{"compound": "ordered CdS0.5Se0.5", "space_group": "P-4m2", "system": "uniaxial strain ε = +2% along [100]", "method": "DFT (PBEsol)", "average volume per atom [Å³/atom]": 26}
{"compound": "As3Al2N2P3", "space_group": "R3m", "system": "at 2.5 GPa", "method": "DFT (PBEsol)", "average volume per atom [Å³/atom]": 18}
{"compound": "cubic K2SiF6", "system": "uniaxial strain ε = +3% along [111]", "experiment": "unstrained K2SiF6 (Fm-3m): volume 14.95 Å³/atom (298 K, diffraction)", "method": "DFT (r2SCAN)", "average volume per atom [Å³/atom]": 15}
{"compound": "LaYCu2Sb4", "space_group": "P4mm", "system": "(110) in-plane biaxial strain of -1.2%", "method": "DFT (PBEsol)", "average volume per atom [Å³/atom]": 23}
{"compound": "Cs3Ti2CrF12", "space_group": "Amm2", "method": "PET-OMat-S (machine-learned potential)", "average volume per atom [Å³/atom]": 19}
{"compound": "cubic SbNa3", "experiment": "SbNa3 (P63/mmc): volume 29.48 Å³/atom (diffraction)", "method": "BLYP", "average volume per atom [Å³/atom]": 28}
{"compound": "γ-TiCu", "system": "uniaxial strain ε = -2% along [001]", "experiment": "unstrained TiCu (P4/nmm): volume 14.22 Å³/atom (diffraction)", "method": "DFT (PBE)", "average volume per atom [Å³/atom]": 14}
{"compound": "KLaTi2O6", "space_group": "Amm2", "method": "MACE-MPA-0 (machine-learned potential)", "average volume per atom [Å³/atom]": 12}